Computed values

We ran PBEsol+SOC on tetragonal HfVS₄ (No. 82) (spins antiparallel between neighbouring (110) planes) and found that its magnetic moment is 0.00 μB/atom. We ran hybrid DFT (HSE06) on monoclinic Tb₃TlRb₂S₆ (No. 12) and found that its magnetic moment is 1.50 μB/atom. When tetragonal InPt₂Pu₂ (No. 127) is calculated with HISS (remark: not the ground state), the magnetic moment is 2.03 μB/atom. When orthorhombic Cu₂Fe₃Pt₃ (No. 65) is calculated with hybrid DFT (HSE06), the magnetic moment is 1.39 μB/atom. We ran DFT-PBEsol on orthorhombic Fe₃B (No. 62) (uniaxial strain ε = +1% along [001]) and found that its magnetic moment is 1.24 μB/atom. When orthorhombic Mn₂WB₄ (No. 71) ((010) plane strained biaxially by +3%) is calculated with DFT (r2SCAN), the magnetic moment is 0.66 μB/atom. We ran DFT-PBEsol on EuS2 (P21/c) and found that its magnetic moment is 2.06 μB/atom. We ran PBEsol+SOC on trigonal RuSrTeO₆ (No. 149) and found that its magnetic moment is 0.22 μB/atom. We ran hybrid DFT (HSE06) on C20H14MnS10 (P-1) and found that its magnetic moment is 0.07 μB/atom. We ran hybrid DFT (HSE06) on tetragonal Ir₂FeNb (No. 123) and found that its magnetic moment is 0.71 μB/atom. When Co7In (Fm-3m) (at 2.5 GPa) is calculated with DFT (LDA), the magnetic moment is 1.18 μB/atom. We ran HSEsol on tetragonal Pt₂PdFe₂Mn (No. 99) (remark: not the ground state) and found that its magnetic moment is 2.02 μB/atom. When tetragonal CoW₆Ta (No. 123) is calculated with HSE12s, the magnetic moment is 0.28 μB/atom. When tetragonal Zn₂CuMgO₄ (No. 121) (P = 4 GPa) is calculated with DFT (r2SCAN), the magnetic moment is 0.12 μB/atom. When trigonal VW₂S₄Se₂ (No. 156) (spins antiparallel between neighbouring (101̄0) planes) is calculated with rev-vdW-DF2, the magnetic moment is 0.00 μB/atom. We ran DFT (r2SCAN) on trigonal Pr₂O₂S (No. 164) ((112̄0) plane strained biaxially by +1%) and found that its magnetic moment is 0.80 μB/atom. We ran DFT (r2SCAN) on orthorhombic Au₅Cr₃ (No. 65) (P = 2 GPa) (remark: not the ground state) and found that its magnetic moment is 1.59 μB/atom. When CsCl-type CoSi (Pm-3m) is calculated with DFT (LDA), the magnetic moment is 0.16 μB/atom. Experiment gives PuSb (Fm-3m) a net moment of 0.335 μB/atom (by magnetisation measurements). We ran DFT (LDA) on tetragonal PuSb (No. 123) and found that its magnetic moment is 2.82 μB/atom. When tetragonal FeCaSrBaO₆ (No. 131) is calculated with DFT-PBEsol, the magnetic moment is 0.40 μB/atom. When Ba2MnB2O6 (C2/m) (spins ferromagnetic) is calculated with LDA+U, the magnetic moment is 0.45 μB/atom. We ran DFT-PBEsol on rhombohedral SmKO₂ (No. 166) (uniaxial strain ε = +1.5% along [112̄0]) and found that its magnetic moment is 1.25 μB/atom. We ran PBEsol+SOC on cubic AlCr (No. 227) and found that its magnetic moment is 0.00 μB/atom. We ran DFT (r2SCAN) on Cs2NpBr6 (Fm-3m) (remark: not the ground state) and found that its magnetic moment is 0.33 μB/atom.